{"formula": "LaAl5", "sg": "P6/mmm", "xc": "r²SCAN, harmonic", "r2SCAN frequency of the lowest optical mode at Γ (negative values denote imaginary frequencies) [cm-1]": 95, "r2SCAN maximum zone-center phonon frequency without the nonanalytic correction [cm-1]": 374, "lowest r2SCAN phonon frequency at zone-boundary points q = G/2 (negative if imaginary) [cm-1]": -19, "largest-magnitude imaginary frequency in the r2SCAN phonon spectrum (shown as negative, 0 if none) [cm-1]": -19, "maximum phonon energy ħω_max (r²SCAN) [cm-1]": 409}
{"formula": "ordered Hf0.125Ti0.875O2", "sg": "Immm", "xc": "r²SCAN, harmonic", "r2SCAN frequency of the lowest optical mode at Γ (negative values denote imaginary frequencies) [cm-1]": -92, "r2SCAN maximum zone-center phonon frequency without the nonanalytic correction [cm-1]": 821, "lowest r2SCAN phonon frequency at zone-boundary points q = G/2 (negative if imaginary) [cm-1]": -79, "largest-magnitude imaginary frequency in the r2SCAN phonon spectrum (shown as negative, 0 if none) [cm-1]": -92, "maximum phonon energy ħω_max (r²SCAN) [cm-1]": 824}
{"formula": "Ca5ZnO6", "sg": "C2/m", "xc": "r²SCAN+rVV10, harmonic", "r2SCAN frequency of the lowest optical mode at Γ (negative values denote imaginary frequencies) [cm-1]": 63, "r2SCAN maximum zone-center phonon frequency without the nonanalytic correction [cm-1]": 503, "lowest r2SCAN phonon frequency at zone-boundary points q = G/2 (negative if imaginary) [cm-1]": 46, "largest-magnitude imaginary frequency in the r2SCAN phonon spectrum (shown as negative, 0 if none) [cm-1]": 0, "maximum phonon energy ħω_max (r²SCAN) [cm-1]": 583, "mean vibrational frequency from the r²SCAN functional [cm-1]": 290}
{"formula": "LaNiRuGe2", "sg": "P4/nmm", "xc": "r²SCAN, harmonic", "r2SCAN frequency of the lowest optical mode at Γ (negative values denote imaginary frequencies) [cm-1]": -31, "r2SCAN maximum zone-center phonon frequency without the nonanalytic correction [cm-1]": 287, "lowest r2SCAN phonon frequency at zone-boundary points q = G/2 (negative if imaginary) [cm-1]": -36, "largest-magnitude imaginary frequency in the r2SCAN phonon spectrum (shown as negative, 0 if none) [cm-1]": -36, "maximum phonon energy ħω_max (r²SCAN) [cm-1]": 287}
{"formula": "La3PtSn", "sg": "Pnma", "xc": "r²SCAN+rVV10, harmonic", "r2SCAN frequency of the lowest optical mode at Γ (negative values denote imaginary frequencies) [cm-1]": 32, "r2SCAN maximum zone-center phonon frequency without the nonanalytic correction [cm-1]": 141, "lowest r2SCAN phonon frequency at zone-boundary points q = G/2 (negative if imaginary) [cm-1]": 19, "largest-magnitude imaginary frequency in the r2SCAN phonon spectrum (shown as negative, 0 if none) [cm-1]": 0, "maximum phonon energy ħω_max (r²SCAN) [cm-1]": 141, "mean vibrational frequency from the r²SCAN functional [cm-1]": 90}
{"formula": "tysonite-type bismuth trifluoride", "xc": "r²SCAN, harmonic", "r2SCAN frequency of the lowest optical mode at Γ (negative values denote imaginary frequencies) [cm-1]": -80, "r2SCAN maximum zone-center phonon frequency without the nonanalytic correction [cm-1]": 439, "lowest r2SCAN phonon frequency at zone-boundary points q = G/2 (negative if imaginary) [cm-1]": -39, "largest-magnitude imaginary frequency in the r2SCAN phonon spectrum (shown as negative, 0 if none) [cm-1]": -80, "maximum phonon energy ħω_max (r²SCAN) [cm-1]": 448}
{"formula": "Nb15OsB16", "sg": "Cmm2", "xc": "r²SCAN, harmonic", "r2SCAN frequency of the lowest optical mode at Γ (negative values denote imaginary frequencies) [cm-1]": 103, "r2SCAN maximum zone-center phonon frequency without the nonanalytic correction [cm-1]": 669, "lowest r2SCAN phonon frequency at zone-boundary points q = G/2 (negative if imaginary) [cm-1]": 84, "largest-magnitude imaginary frequency in the r2SCAN phonon spectrum (shown as negative, 0 if none) [cm-1]": 0, "maximum phonon energy ħω_max (r²SCAN) [cm-1]": 682, "mean vibrational frequency from the r²SCAN functional [cm-1]": 391}
{"formula": "Pd3Te4", "sg": "C2/m", "xc": "r²SCAN, harmonic", "r2SCAN frequency of the lowest optical mode at Γ (negative values denote imaginary frequencies) [cm-1]": 56, "r2SCAN maximum zone-center phonon frequency without the nonanalytic correction [cm-1]": 164, "lowest r2SCAN phonon frequency at zone-boundary points q = G/2 (negative if imaginary) [cm-1]": 32, "largest-magnitude imaginary frequency in the r2SCAN phonon spectrum (shown as negative, 0 if none) [cm-1]": 0, "maximum phonon energy ħω_max (r²SCAN) [cm-1]": 170, "mean vibrational frequency from the r²SCAN functional [cm-1]": 107}
{"formula": "Zn15RhO16", "sg": "Cm", "xc": "harmonic phonons (r²SCAN, with PBEsol+U's Born charges)", "r2SCAN frequency of the lowest optical mode at Γ (negative values denote imaginary frequencies) [cm-1]": 67, "r2SCAN maximum zone-center phonon frequency without the nonanalytic correction [cm-1]": 552, "lowest r2SCAN phonon frequency at zone-boundary points q = G/2 (negative if imaginary) [cm-1]": 54, "largest-magnitude imaginary frequency in the r2SCAN phonon spectrum (shown as negative, 0 if none) [cm-1]": 0, "maximum phonon energy ħω_max (r²SCAN) [cm-1]": 558, "mean vibrational frequency from the r²SCAN functional [cm-1]": 312}
{"formula": "Lu3SnC", "sg": "Pm-3m", "xc": "r²SCAN+rVV10, harmonic", "r2SCAN frequency of the lowest optical mode at Γ (negative values denote imaginary frequencies) [cm-1]": 105, "r2SCAN maximum zone-center phonon frequency without the nonanalytic correction [cm-1]": 463, "lowest r2SCAN phonon frequency at zone-boundary points q = G/2 (negative if imaginary) [cm-1]": 36, "largest-magnitude imaginary frequency in the r2SCAN phonon spectrum (shown as negative, 0 if none) [cm-1]": 0, "maximum phonon energy ħω_max (r²SCAN) [cm-1]": 558, "mean vibrational frequency from the r²SCAN functional [cm-1]": 186}
{"formula": "Sc3IrSi3", "sg": "Pnma", "xc": "r²SCAN, harmonic", "r2SCAN frequency of the lowest optical mode at Γ (negative values denote imaginary frequencies) [cm-1]": 77, "r2SCAN maximum zone-center phonon frequency without the nonanalytic correction [cm-1]": 427, "lowest r2SCAN phonon frequency at zone-boundary points q = G/2 (negative if imaginary) [cm-1]": 52, "largest-magnitude imaginary frequency in the r2SCAN phonon spectrum (shown as negative, 0 if none) [cm-1]": 0, "maximum phonon energy ħω_max (r²SCAN) [cm-1]": 427, "mean vibrational frequency from the r²SCAN functional [cm-1]": 246}
{"formula": "MnPdAs", "sg": "P-62m", "xc": "r²SCAN, harmonic", "r2SCAN frequency of the lowest optical mode at Γ (negative values denote imaginary frequencies) [cm-1]": 32, "r2SCAN maximum zone-center phonon frequency without the nonanalytic correction [cm-1]": 223, "lowest r2SCAN phonon frequency at zone-boundary points q = G/2 (negative if imaginary) [cm-1]": 10, "largest-magnitude imaginary frequency in the r2SCAN phonon spectrum (shown as negative, 0 if none) [cm-1]": 0, "maximum phonon energy ħω_max (r²SCAN) [cm-1]": 241, "mean vibrational frequency from the r²SCAN functional [cm-1]": 126}
{"formula": "MoSi2-type FeAl2", "sg": "I4/mmm", "xc": "r²SCAN, harmonic", "r2SCAN frequency of the lowest optical mode at Γ (negative values denote imaginary frequencies) [cm-1]": 273, "r2SCAN maximum zone-center phonon frequency without the nonanalytic correction [cm-1]": 471, "lowest r2SCAN phonon frequency at zone-boundary points q = G/2 (negative if imaginary) [cm-1]": 167, "largest-magnitude imaginary frequency in the r2SCAN phonon spectrum (shown as negative, 0 if none) [cm-1]": 0, "maximum phonon energy ħω_max (r²SCAN) [cm-1]": 471, "mean vibrational frequency from the r²SCAN functional [cm-1]": 292}
{"formula": "MgScAlO4", "sg": "P21/m", "xc": "r²SCAN, harmonic", "r2SCAN frequency of the lowest optical mode at Γ (negative values denote imaginary frequencies) [cm-1]": 143, "r2SCAN maximum zone-center phonon frequency without the nonanalytic correction [cm-1]": 812, "lowest r2SCAN phonon frequency at zone-boundary points q = G/2 (negative if imaginary) [cm-1]": 73, "largest-magnitude imaginary frequency in the r2SCAN phonon spectrum (shown as negative, 0 if none) [cm-1]": 0, "maximum phonon energy ħω_max (r²SCAN) [cm-1]": 866, "mean vibrational frequency from the r²SCAN functional [cm-1]": 424, "lab value": "MgScAlO4 (alloy, R-3m): highest zone-centre phonon 840 cm⁻¹ (polarised Raman scattering)"}
{"formula": "ScWN2", "sg": "P-1", "xc": "r²SCAN+rVV10, harmonic", "r2SCAN frequency of the lowest optical mode at Γ (negative values denote imaginary frequencies) [cm-1]": 149, "r2SCAN maximum zone-center phonon frequency without the nonanalytic correction [cm-1]": 730, "lowest r2SCAN phonon frequency at zone-boundary points q = G/2 (negative if imaginary) [cm-1]": 99, "largest-magnitude imaginary frequency in the r2SCAN phonon spectrum (shown as negative, 0 if none) [cm-1]": 0, "maximum phonon energy ħω_max (r²SCAN) [cm-1]": 745, "mean vibrational frequency from the r²SCAN functional [cm-1]": 394}
{"formula": "Ba7MgTa16O48", "sg": "Cm", "xc": "r²SCAN, harmonic", "r2SCAN frequency of the lowest optical mode at Γ (negative values denote imaginary frequencies) [cm-1]": 16, "r2SCAN maximum zone-center phonon frequency without the nonanalytic correction [cm-1]": 783, "lowest r2SCAN phonon frequency at zone-boundary points q = G/2 (negative if imaginary) [cm-1]": 22, "largest-magnitude imaginary frequency in the r2SCAN phonon spectrum (shown as negative, 0 if none) [cm-1]": 0, "maximum phonon energy ħω_max (r²SCAN) [cm-1]": 783, "mean vibrational frequency from the r²SCAN functional [cm-1]": 354}
{"formula": "ScWOs", "sg": "Cmcm", "xc": "r²SCAN+rVV10, harmonic", "r2SCAN frequency of the lowest optical mode at Γ (negative values denote imaginary frequencies) [cm-1]": 77, "r2SCAN maximum zone-center phonon frequency without the nonanalytic correction [cm-1]": 258, "lowest r2SCAN phonon frequency at zone-boundary points q = G/2 (negative if imaginary) [cm-1]": 43, "largest-magnitude imaginary frequency in the r2SCAN phonon spectrum (shown as negative, 0 if none) [cm-1]": 0, "maximum phonon energy ħω_max (r²SCAN) [cm-1]": 258, "mean vibrational frequency from the r²SCAN functional [cm-1]": 164}
{"formula": "lithium monoboride", "sg": "P63/mmc", "xc": "r²SCAN, harmonic", "r2SCAN frequency of the lowest optical mode at Γ (negative values denote imaginary frequencies) [cm-1]": -99, "r2SCAN maximum zone-center phonon frequency without the nonanalytic correction [cm-1]": 1403, "lowest r2SCAN phonon frequency at zone-boundary points q = G/2 (negative if imaginary) [cm-1]": -63, "largest-magnitude imaginary frequency in the r2SCAN phonon spectrum (shown as negative, 0 if none) [cm-1]": -99, "maximum phonon energy ħω_max (r²SCAN) [cm-1]": 1457}
{"formula": "In2HfF6", "sg": "P-3m1", "xc": "r²SCAN+rVV10, harmonic", "r2SCAN frequency of the lowest optical mode at Γ (negative values denote imaginary frequencies) [cm-1]": -23, "r2SCAN maximum zone-center phonon frequency without the nonanalytic correction [cm-1]": 626, "lowest r2SCAN phonon frequency at zone-boundary points q = G/2 (negative if imaginary) [cm-1]": -23, "largest-magnitude imaginary frequency in the r2SCAN phonon spectrum (shown as negative, 0 if none) [cm-1]": -23, "maximum phonon energy ħω_max (r²SCAN) [cm-1]": 632}
{"formula": "BaPd2Zn2", "sg": "I4/mmm", "xc": "r²SCAN+rVV10, harmonic", "r2SCAN frequency of the lowest optical mode at Γ (negative values denote imaginary frequencies) [cm-1]": 51, "r2SCAN maximum zone-center phonon frequency without the nonanalytic correction [cm-1]": 175, "lowest r2SCAN phonon frequency at zone-boundary points q = G/2 (negative if imaginary) [cm-1]": 23, "largest-magnitude imaginary frequency in the r2SCAN phonon spectrum (shown as negative, 0 if none) [cm-1]": 0, "maximum phonon energy ħω_max (r²SCAN) [cm-1]": 186, "mean vibrational frequency from the r²SCAN functional [cm-1]": 113}
{"formula": "ScWN3", "sg": "R3c", "xc": "r²SCAN, harmonic", "r2SCAN frequency of the lowest optical mode at Γ (negative values denote imaginary frequencies) [cm-1]": 161, "r2SCAN maximum zone-center phonon frequency without the nonanalytic correction [cm-1]": 961, "lowest r2SCAN phonon frequency at zone-boundary points q = G/2 (negative if imaginary) [cm-1]": 85, "largest-magnitude imaginary frequency in the r2SCAN phonon spectrum (shown as negative, 0 if none) [cm-1]": 0, "maximum phonon energy ħω_max (r²SCAN) [cm-1]": 961, "mean vibrational frequency from the r²SCAN functional [cm-1]": 394}
{"formula": "CoMnN2", "sg": "R3m", "xc": "r²SCAN, harmonic", "r2SCAN frequency of the lowest optical mode at Γ (negative values denote imaginary frequencies) [cm-1]": 153, "r2SCAN maximum zone-center phonon frequency without the nonanalytic correction [cm-1]": 638, "lowest r2SCAN phonon frequency at zone-boundary points q = G/2 (negative if imaginary) [cm-1]": 88, "largest-magnitude imaginary frequency in the r2SCAN phonon spectrum (shown as negative, 0 if none) [cm-1]": 0, "maximum phonon energy ħω_max (r²SCAN) [cm-1]": 684, "mean vibrational frequency from the r²SCAN functional [cm-1]": 360}
{"formula": "Ta16C8SbAs7", "sg": "P-6m2", "xc": "r²SCAN, harmonic", "r2SCAN frequency of the lowest optical mode at Γ (negative values denote imaginary frequencies) [cm-1]": 80, "r2SCAN maximum zone-center phonon frequency without the nonanalytic correction [cm-1]": 636, "lowest r2SCAN phonon frequency at zone-boundary points q = G/2 (negative if imaginary) [cm-1]": 48, "largest-magnitude imaginary frequency in the r2SCAN phonon spectrum (shown as negative, 0 if none) [cm-1]": 0, "maximum phonon energy ħω_max (r²SCAN) [cm-1]": 639, "mean vibrational frequency from the r²SCAN functional [cm-1]": 264}
{"formula": "Na2CdTe2", "sg": "Ibam", "xc": "r²SCAN+rVV10, harmonic", "r2SCAN frequency of the lowest optical mode at Γ (negative values denote imaginary frequencies) [cm-1]": 50, "r2SCAN maximum zone-center phonon frequency without the nonanalytic correction [cm-1]": 167, "lowest r2SCAN phonon frequency at zone-boundary points q = G/2 (negative if imaginary) [cm-1]": 21, "largest-magnitude imaginary frequency in the r2SCAN phonon spectrum (shown as negative, 0 if none) [cm-1]": 0, "maximum phonon energy ħω_max (r²SCAN) [cm-1]": 190, "mean vibrational frequency from the r²SCAN functional [cm-1]": 102}
{"formula": "KCu2VSe4", "sg": "Ama2", "xc": "r²SCAN, harmonic", "r2SCAN frequency of the lowest optical mode at Γ (negative values denote imaginary frequencies) [cm-1]": 30, "r2SCAN maximum zone-center phonon frequency without the nonanalytic correction [cm-1]": 379, "lowest r2SCAN phonon frequency at zone-boundary points q = G/2 (negative if imaginary) [cm-1]": 10, "largest-magnitude imaginary frequency in the r2SCAN phonon spectrum (shown as negative, 0 if none) [cm-1]": 0, "maximum phonon energy ħω_max (r²SCAN) [cm-1]": 382, "mean vibrational frequency from the r²SCAN functional [cm-1]": 157}
{"formula": "tristrontium aluminate", "sg": "R3", "xc": "r²SCAN, harmonic", "r2SCAN frequency of the lowest optical mode at Γ (negative values denote imaginary frequencies) [cm-1]": 38, "r2SCAN maximum zone-center phonon frequency without the nonanalytic correction [cm-1]": 928, "lowest r2SCAN phonon frequency at zone-boundary points q = G/2 (negative if imaginary) [cm-1]": -23, "largest-magnitude imaginary frequency in the r2SCAN phonon spectrum (shown as negative, 0 if none) [cm-1]": -23, "maximum phonon energy ħω_max (r²SCAN) [cm-1]": 947}
{"formula": "low-pressure magnesium boron nitride", "xc": "r²SCAN, harmonic", "r2SCAN frequency of the lowest optical mode at Γ (negative values denote imaginary frequencies) [cm-1]": 52, "r2SCAN maximum zone-center phonon frequency without the nonanalytic correction [cm-1]": 1848, "lowest r2SCAN phonon frequency at zone-boundary points q = G/2 (negative if imaginary) [cm-1]": 28, "largest-magnitude imaginary frequency in the r2SCAN phonon spectrum (shown as negative, 0 if none) [cm-1]": -67, "maximum phonon energy ħω_max (r²SCAN) [cm-1]": 1848}
{"formula": "Ba3Lu2O6", "sg": "I4/mmm", "xc": "r²SCAN, harmonic", "r2SCAN frequency of the lowest optical mode at Γ (negative values denote imaginary frequencies) [cm-1]": 54, "r2SCAN maximum zone-center phonon frequency without the nonanalytic correction [cm-1]": 579, "lowest r2SCAN phonon frequency at zone-boundary points q = G/2 (negative if imaginary) [cm-1]": -32, "largest-magnitude imaginary frequency in the r2SCAN phonon spectrum (shown as negative, 0 if none) [cm-1]": -32, "maximum phonon energy ħω_max (r²SCAN) [cm-1]": 670}
{"formula": "BaGeN2", "sg": "Pbca", "xc": "r²SCAN, harmonic", "r2SCAN frequency of the lowest optical mode at Γ (negative values denote imaginary frequencies) [cm-1]": 36, "r2SCAN maximum zone-center phonon frequency without the nonanalytic correction [cm-1]": 817, "lowest r2SCAN phonon frequency at zone-boundary points q = G/2 (negative if imaginary) [cm-1]": 31, "largest-magnitude imaginary frequency in the r2SCAN phonon spectrum (shown as negative, 0 if none) [cm-1]": 0, "maximum phonon energy ħω_max (r²SCAN) [cm-1]": 817, "mean vibrational frequency from the r²SCAN functional [cm-1]": 326}
{"formula": "Mg16Cd7SnTe8Se16", "sg": "Pm", "xc": "r²SCAN, harmonic", "r2SCAN frequency of the lowest optical mode at Γ (negative values denote imaginary frequencies) [cm-1]": 32, "r2SCAN maximum zone-center phonon frequency without the nonanalytic correction [cm-1]": 312, "lowest r2SCAN phonon frequency at zone-boundary points q = G/2 (negative if imaginary) [cm-1]": 21, "largest-magnitude imaginary frequency in the r2SCAN phonon spectrum (shown as negative, 0 if none) [cm-1]": 0, "maximum phonon energy ħω_max (r²SCAN) [cm-1]": 317, "mean vibrational frequency from the r²SCAN functional [cm-1]": 156}
{"formula": "Sr3Ta6Si4O26", "sg": "P-62m", "xc": "r²SCAN, harmonic", "r2SCAN frequency of the lowest optical mode at Γ (negative values denote imaginary frequencies) [cm-1]": 44, "r2SCAN maximum zone-center phonon frequency without the nonanalytic correction [cm-1]": 1158, "lowest r2SCAN phonon frequency at zone-boundary points q = G/2 (negative if imaginary) [cm-1]": 35, "largest-magnitude imaginary frequency in the r2SCAN phonon spectrum (shown as negative, 0 if none) [cm-1]": 0, "maximum phonon energy ħω_max (r²SCAN) [cm-1]": 1200, "mean vibrational frequency from the r²SCAN functional [cm-1]": 406}
{"formula": "BaAg2Te2", "sg": "Pnma", "xc": "r²SCAN, harmonic", "r2SCAN frequency of the lowest optical mode at Γ (negative values denote imaginary frequencies) [cm-1]": 7, "r2SCAN maximum zone-center phonon frequency without the nonanalytic correction [cm-1]": 143, "lowest r2SCAN phonon frequency at zone-boundary points q = G/2 (negative if imaginary) [cm-1]": 1, "maximum phonon energy ħω_max (r²SCAN) [cm-1]": 143}